Simulation summary

crystal  space group  system  functional  calculated smallest direct gap [eV]  observed
Bi<sub>3</sub>SbSe<sub>6</sub>  R3m, no. 160  -  HSEsol  0.354  -
CaLaInO<sub>4</sub>  I4mm, no. 107  -  GGA-PBE  3.608  -
As<sub>2</sub>S<sub>3</sub>  -  two-dimensional (2D) nanosheet, -2% uniaxial strain in its plane, at right angles to a shortest lattice vector  PBEsol+D3  2.071  -
Al2PSb  P3m1  on the lattice of Ga2PSb  GGA-PBEsol  0.267  -
InGaO3  R3c  +5.4% shear strain between [1-100] and [11-20]  PBE0@PBE  3.989  unstrained InGaO3 (β-Ga2O3 type, C2/m): band gap = 3.3 eV (approximate)
Sn2GeSi  R3m  +3.6% biaxial strain in the (0001) plane, other dimensions held  PBE0  0.744  -
HfSnS<sub>4</sub>  P-3m1, no. 164  +0.8% uniaxial strain along [11-20]  HSE06@PBE  2.607  -
CaO<sub>2</sub>  I4/mmm, no. 139  -  HSE06@PBE  5.278  -
Ta<sub>3</sub>VS<sub>10</sub>  Pm, no. 6  -  GGA-PBEsol  0.813  -
β-Si<sub>3</sub>N<sub>4</sub>  -  -  HSE06@PBE  6.043  Si3N4 (Fd-3m): band gap = 4.85 eV (powder, soft X-ray emission and absorption)
4H-SiC  -  +4.5% biaxial strain in the (0001) plane  HSE06@PBE  4.085  unstrained SiC (cubic, F-43m): smallest direct gap = 6.0 eV (300 K)
Pb<sub>3</sub>ZrTi<sub>2</sub>O<sub>9</sub>  Pmm2, no. 25  -  GGA-PBE  2.373  -